TiVRuC [P3̄m1], neutral Vac_Ti center, periodic cell with 32 atoms
functional: DFT-PBEsol
avg. 1NN radial relaxation around the defect (+ outward, − inward): 0.022 Å
maximum host-atom displacement Δr_max: 0.116 Å

Nb6AlAu [Pm-3]
functional: DFT-PBEsol
remark: doubtful
electronic DOS in a window of about ±0.4 eV centered on the Fermi energy: 1.284 states/eV per atom

ordered Sn₀.₅Ge₀.₅O [P4/nmm], N_O center (next to 4 Ge), on 1 of 16 sublattice sites
functional: SevenNet-0 (machine-learned potential)
remark: doubtful: it includes the strain energy of another functional's geometry
substitutional energy: 3.0 eV

Zr₂TiC₃ [Immm], (001) slab, film 14.6 angstroms in thickness
functional: PET-OMat-S (machine-learned potential)
surface energy per unit area: 2.8 J/m2

MoCrAl [I4mm], (110) surface, 11.0 Å film
functional: DFT (r2SCAN)
remark: doubtful
calculated band gap E_g: 0.0 eV

ordered W₀.₇₅Mo₀.₂₅S₂ [P6̄m2]
functional: DFT (LDA)
calculated widest band gap in the vicinity of the Fermi level: 0.766 eV
calculated electronic gap between occupied and empty levels: 0.766 eV
measured: W0.75Mo0.25S2 (alloy, P63/mmc): optical gap = 1.9 eV (1 layer, reflectance contrast at room temperature)

rhombohedral BaTiO₃ [R3m]
functional: DFT-PBEsol
lattice parameter a: 5.658 Å
cell parameter along the c axis: 6.956 Å
crystallographic density D_x: 6.024 g/cc
mean nearest-neighbour distance: 2.061 Å
mean interatomic distance between barium and its 12 nearest neighbouring atoms: 2.834 Å
measured: a = 5.657, c = 6.957 Å (diffraction); BaTiO3 (P4mm): density = 6 g/cm³ (300 K)

W₃Ge₂Si₄ [C2/m]
functional: DFT-PBEsol
remark: without LO-TO splitting
highest optical phonon frequency at Γ: 419 cm⁻¹

CsCl-type ScAg, (110) slab, film 4.8 angstroms in thickness
functional: PW91
WF: 3.6 eV

PtCu [P4mm], (110) slab, film 5.8 angstroms in thickness
functional: DFT-PBE
electronic DOS in a window of about ±0.2 eV centered on the Fermi energy: 0.909 states/eV per atom

BaN₂ [C2/c], (010) slab, film 6.5 angstroms in thickness
functional: DFT (r2SCAN)
WF: 1.8 eV

TiNbAl6 [C2/m], (010) surface, 5.8 Å film
functional: DFT-PBE
WF: 4.4 eV

NaCaLaI₆ [P312], (112̄0) slab, film 11.9 angstroms in thickness
functional: DFT-PBE
calculated band gap E_g: 2.5 eV

Y₄SeSTe₄ [Imm2], (100) slab, film 6.7 angstroms in thickness
functional: DFT (r2SCAN)
valence band maximum below the vacuum level: 3.8 eV

MgGeN₂ [P3m1], (112̄0) slab, film 4.9 angstroms in thickness
functional: PBE+D3(BJ)
E_vac − E_CBM: 4.2 eV

GeTiO₃ [R3̄]
functional: DFT (LDA)
average volume per atom: 13 Å³/atom

MoPtS₃Se [Pm], two-dimensional (2D) nanosheet, 1L nanosheet
functional: r2SCAN+rVV10
magnetization M: 0.0 μ_B/atom

TiCu [P6̄m2], (112̄0) slab, film 4.1 angstroms in thickness
functional: DFT-PBE
WF: 3.6 eV

Co₂AlO₄ [Fd3̄m]
functional: DFT-PBEsol
formation energy from the elements: -1.6 eV/atom

InGaN2 [P3m1], neutral In vacancy, 36-atom cell
functional: DFT-PBEsol
M_tot per cell: 2.972 μ_B
largest local spin magnetic moment μ_spin: 0.477 μ_B

W3S5Te [Cm], sheet, 2 layers
functional: revPBE
remark: doubtful
E_vac − E_CBM: 3.2 eV

B2 AlNi [Pm-3m], (110) surface, 16.4 Å film
functional: DFT (r2SCAN)
electronic DOS in a window of about ±0.2 eV centered on the Fermi energy: 0.448 states/eV per atom

Zn2SSe [P3m1]
functional: BLYP
calculated widest band gap in the vicinity of the Fermi level: 1.742 eV
calculated electronic gap between occupied and empty levels: 1.742 eV

CaMgGe₄O₁₀ [P1]
functional: rigid-ion Morse (force field)
remark: doubtful
CaGe₂O₅–MgGe₂O₅ mixing energy (P1̄ endmembers as reference): 10.33 meV/atom

Cr3Si [Pm-3n], neutral Si vacancy, 32-atom cell, Si-rich
functional: PET-OMAD-S (machine-learned potential)
E_f: 4.1 eV

NaCl-type SrO, neutral V_O center, periodic cell with 32 atoms
functional: DFT-PBEsol
avg. 1NN radial relaxation around the defect (+ outward, − inward): 0.063 Å
maximum host-atom displacement Δr_max: 0.063 Å

ZnZrO3 [R3c], (11-20) surface, 5.3 Å film
functional: DFT-PBEsol
E_vac − E_CBM: 3.7 eV

O3-LiMoO₂, (112̄0) slab, film 5.5 angstroms in thickness
functional: DFT-PBEsol
E_vac − E_CBM: 3.0 eV

SiGe₂N₄ [P2₁/m]
functional: PBE0@PBE
calculated minimum direct energy gap: 5.243 eV

TaNbMo₃ [R3m], (112̄0) slab, film 4.5 angstroms in thickness
functional: revPBE
electronic DOS in a window of about ±0.2 eV centered on the Fermi energy: 1.279 states/eV per atom

GaSe [P-6m2], neutral Se interstitial, 32-atom cell
functional: PBE+D3(BJ)
calculated widest band gap in the vicinity of the Fermi level: 0.541 eV
calculated electronic gap between occupied and empty levels: 0.541 eV
measured: undoped GaSe (P-6m2): band gap = 2.03 eV (300 K, quoted from Bube 1960)

LaGeSi [I-4m2], (100) surface, 4.3 Å film
functional: DFT-PBE
valence band maximum below the vacuum level: 3.0 eV